Computed values

intermetallic RuZn₃ (space group P6₃/mmc, No. 194) / linear response in PBEsol / electron-phonon coupling λ: 0.38
intermetallic YMgTl (space group P6̄2m, No. 189) / r²SCAN+rVV10 / volume: 25.0 Å³/atom [experiment: volume 24.92 Å³/atom (diffraction)]